When AlGaO3 [R3c] is calculated with PBEsol, the elastic constant C33 is 393.2 GPa and the elastic constant C44 is 109.2 GPa.
We ran LDA on 6H-SiC [P63mc] (started as P63mc) and found that its elastic constant C33 is 561.8 GPa, its elastic constant C44 is 163.8 GPa, its total energy per atom referenced to the wurtzite (B4) structure is -3.34 meV atom⁻¹, its Poisson's ratio νH in the Hill approximation is 0.172, its theoretical Vickers hardness (Hv, empirical model) is 28.92 GPa and its longitudinal sound velocity vl (polycrystalline) is 12.18 km/s. In the lab, it shows a C33 of 553 GPa (6-layer polytype, single crystal, 300 K), a C44 of 169 GPa (6H, single crystal), a Poisson's ratio of 0.16 (α (mainly 6H), ceramic, pressureless sintered with B, residual graphite, density 3.163 g/cm3, ultrasonic wave speeds), a Vickers hardness of 25 GPa (6H, approximate value, substrate in annealed joint) and a longitudinal speed of sound of 13260 m/s (6H, 300 K).
We ran LDA on LaYSb2 [P4/mmm] and found that its elastic constant C33 is 165.6 GPa, its elastic constant C44 is 22.40 GPa, its Poisson's ratio νH in the Hill approximation is 0.261, its longitudinal sound velocity vl (polycrystalline) is 4.222 km/s, its transverse sound velocity vt of the polycrystalline aggregate is 2.401 km/s and its ΘD (elastic) is 254.3 K.
When wurtzite beryllium telluride is calculated with PBEsol, the elastic constant C33 is 139.9 GPa and the elastic constant C44 is 33.60 GPa.